PBE run on TiMoRe₂ (No. 225), -1% biaxial strain in the (110) plane finished: volume = 15.1 Å³ per atom
PBE run on AgSn (No. 221) (remark: doubtful) finished: mean Fermi velocity = 11.86 10⁵ m/s
PET-OMat-S (machine-learned potential) run on ScNbO₄ (scandium orthoniobate) (No. 14) finished: lowest optical phonon at the zone centre (negative if imaginary) = -166.6 cm⁻¹
PBE run on LaRhO₃ (lanthanum rhodium oxide) (No. 167) finished: density = 7.624 g/cm³, mean distance to the nearest neighbour = 2.124 Å, lattice constant a = 5.795 Å, lattice constant c = 13.02 Å, mean distance from the Rh site to its 6 nearest neighbours = 2.067 Å; vs measured: LaRhO3 (perovskite, Pnma): density 7.866 g/cm³ (from unit-cell volume)
PBE+rVV10L run on NbWMo₂Ge₈ (No. 47) finished: density of states within about 0.4 eV of the Fermi level = 0.306 states/eV per atom
PBE run on PdTeSe (No. 156) finished: density of states within about 0.2 eV of the Fermi level = 0.455 states/eV per atom
PBEsol+D3(BJ) run on Si₂N₂O (disilicon dinitride oxide) (No. 36), -2.4% biaxial strain in the (001) plane finished: computed band gap = 5.39 eV
PET-MAD-S 1.6 (machine-learned potential) run on Na₄BaS₂Br₂ (No. 123) (remark: doubtful: the cell is unstable against strain in DFT) finished: bulk modulus = 21 GPa
PBE run on InAuO (No. 67), at 6 GPa finished: density of states within about 0.2 eV of the Fermi level = 0.100 states/eV per atom
PBE run on Rh2CdSn (Fm-3m), at 5 GPa finished: density of states within about 0.2 eV of the Fermi level = 0.589 states/eV per atom, mean Fermi velocity = 3.901 10⁵ m/s
PBEsol run on CoNiB₂ (No. 31) finished: volume = 7.7 Å³ per atom
HSE06@PBE run on GeSiO4 (Fmmm), at 6 GPa finished: computed smallest direct gap = 6.010 eV
PBE+D3(BJ) run on Tl₂SbBi (No. 123) finished: formation energy = 0.01 eV per atom
PBEsol run on GaAlS₃ (No. 9) finished: electron effective mass = 0.30 electron masses
HSE06 run on LiVS₂ (lithium vanadium disulfide) (No. 12) finished: largest spin moment on one atom = 1.655 μB
SCAN run on L10 iron platinum, +1.5% biaxial strain in the (001) plane finished: volume = 13.7 Å³ per atom; vs measured: unstrained FePt (P4/mmm): volume 13.80 Å³/atom (diffraction)
LDA run on TiSiC₂ (No. 186) finished: formation energy = -0.07 eV per atom
PBEsol run on Cd₄TeS₃ (No. 215) finished: electron effective mass = 0.08 electron masses
PBE run on MgIrP2 (R3m) finished: density of states within about 0.2 eV of the Fermi level = 0.495 states/eV per atom, mean Fermi velocity = 5.030 10⁵ m/s
MACE-MPA-0+D3(BJ) (machine-learned potential) run on Na₂TaNbO₆ (No. 148) finished: elastic constant C11 = 264.3 GPa, elastic constant C12 = 84.57 GPa, elastic constant C13 = 87.12 GPa, elastic constant C33 = 235.1 GPa, elastic constant C44 = -0.20 GPa
PBE run on ScGaAl2N4 (P4mm), -3% uniaxial strain along [100] finished: lowest optical phonon at the zone centre (negative if imaginary) = 149.8 cm⁻¹
PBE run on In3GaAsSb3 (Pmm2), on the lattice of In3GaPSb3 finished: computed band gap = 0.00 eV
revPBE run on Ni₃Cu₅ (No. 10), -1.5% biaxial strain in the (010) plane (remark: doubtful) finished: density of states within about 0.2 eV of the Fermi level = 0.899 states/eV per atom
PBE+D3(BJ) run on TaMoS₂Se₂ (No. 187), -1.5% uniaxial strain along [1-100] finished: mean transverse strain = 0.285 %
PBE+D3(BJ) run on B4 magnesium selenide finished: shear modulus (Hill average) = 14.05 GPa, Young's modulus (Hill average) = 38.53 GPa, elastic constant C11 = 70.92 GPa, elastic constant C12 = 43.82 GPa, elastic constant C13 = 37.64 GPa
SevenNet-0 (machine-learned potential) run on NbWRh3Co3 (P-4m2) finished: formation energy = -0.21 eV per atom
B3LYP run on ScPb₂NbO₆ (No. 25), -4.5% biaxial strain in the (010) plane finished: computed smallest direct gap = 4.004 eV; vs measured: unstrained ScPb2NbO6 (alloy, Pm-3m): band gap 3.2 eV (optical absorption edge)
AM05 run on CdZrO₃ (cadmium zirconate) (No. 161), +1% biaxial strain in the (10-10) plane finished: electron effective mass = 0.41 electron masses
PBEsol run on GeHfO4 (Cmmm) finished: transverse speed of sound in a polycrystal = 3.808 km/s, elastic Debye temperature = 569.5 K
PBEsol run on ZrVSe₂Te₂, 2D form, +2.4% biaxial strain in its plane finished: magnetic moment = 0.22 μB per atom
HSE06 run on hexagonal LaBr3 (P63/m), -2.4% biaxial strain in the (0001) plane finished: computed band gap = 4.70 eV; vs measured: unstrained LaBr3 (P63/m): band gap 5.9 eV
PET-MAD-S 1.6 (machine-learned potential) run on B2 ruthenium monosilicide, +1.5% biaxial strain in the (110) plane finished: lowest optical phonon at the zone centre (negative if imaginary) = 199.1 cm⁻¹